Computed values

[r²SCAN+D3(BJ)] Ag2Ga2S3Se (R3m): volume = 23.5 Å3/atom
[DFT-r2SCAN] WRh2Al (P4/mmm): volume = 13.9 Å3/atom
[DFT-HSE06] β-WSnO4: volume = 18.2 Å3/atom; vs experimental value: WSnO4 (Pnna): volume = 13.65 Å³/atom (diffraction)
[DFT-HSE06] HfTiN2 (R-3m): volume = 10.5 Å3/atom
[PET-OMat-S (machine-learned potential)] spinel MgTi2O4: volume = 11.2 Å3/atom
[PET-OMat-S (machine-learned potential)] TaMnFeSn (F-43m): volume = 14.4 Å3/atom
[PET-OMat-S (machine-learned potential)] MgMn2HgTe4 (Pm) (remark: not the ground state): volume = 33.8 Å3/atom
[PET-OMat-S (machine-learned potential)] Ba2HfS2Se2 (I4/mmm): volume = 29.3 Å3/atom
[DFT-r2SCAN] ScPdNi4 (F-43m), +1.5% uniaxial strain along [110]: volume = 12.6 Å3/atom
[DFT-PBEsol] SnSi13 (R3m): volume = 20.9 Å3/atom
[PBEsol+D3(BJ)] Ca2STe (P4/mmm): volume = 26.0 Å3/atom
[DFT-PBEsol] Li3IrO4 (Cmmm) (remark: not the ground state): volume = 8.9 Å3/atom
[MS0] NaCaP (F-43m): volume = 25.8 Å3/atom
[DFT-r2SCAN] MgCd2Hg2Te5 (R3m), biaxial ε_∥ = +2%, (0001) plane: volume = 35.9 Å3/atom
[DFT-PBEsol] A15 Nb3Pt (Pm-3n): volume = 16.8 Å3/atom; vs experimental value: volume = 16.96 Å³/atom (diffraction)
[DFT-r2SCAN] Pd2CuSn4 (R-3m), -1.6% biaxial strain in the (10-10) plane: volume = 20.5 Å3/atom
[DFT (LDA)] B1 AlN: volume = 8.1 Å3/atom; vs experimental value: AlN (P63mc): volume = 10.43 Å³/atom (diffraction)
[PET-OMat-S (machine-learned potential)] Sc3AlN4 (Cmmm): volume = 10.8 Å3/atom
[DFT (LDA)] Al4NAs2Bi (I-4): volume = 20.0 Å3/atom
[DFT (LDA)] TeAsCl (P63mc): volume = 25.3 Å3/atom
[HISS] In3GaAsPSb2 (Cm), biaxial ε_∥ = -0.5%, (001) plane: volume = 28.6 Å3/atom
[DFT-r2SCAN] LiGaO2 (I41/amd): volume = 8.7 Å3/atom; vs experimental value: LiGaO2 (Pna21): volume = 10.75 Å³/atom (diffraction)
[r²SCAN+rVV10] WNi2 (Immm), biaxial ε_∥ = +1%, (001) plane: volume = 12.2 Å3/atom
[DFT-PBEsol] Sr2CuGe (R3m): volume = 31.6 Å3/atom
[r²SCAN+rVV10] 2H-WSe2 (P63/mmc), +4.5% biaxial strain in the (0001) plane: volume = 22.1 Å3/atom; vs experimental value: unstrained WSe2 (P63/mmc): volume = 20.15 Å³/atom (diffraction)
[optPBE-vdW] Cd2OS (P3m1), at 1 GPa: volume = 21.2 Å3/atom
[DFT-r2SCAN] CaMg2In2N4 (Cm): volume = 14.4 Å3/atom
[rVV10] TaPt5 (C2/m): volume = 16.4 Å3/atom
[GFN1-xTB (tight binding)] InGa2Al2As5 (I-4m2): volume = 23.4 Å3/atom
[WC] SnSe2O6 (P21/c): volume = 15.1 Å3/atom
[DFT-r2SCAN] Sc3InN4 (I4/mmm), under 6 GPa: volume = 11.5 Å3/atom
[DFT-HSE06] Hf3NbC2N2 (P4/mmm): volume = 11.7 Å3/atom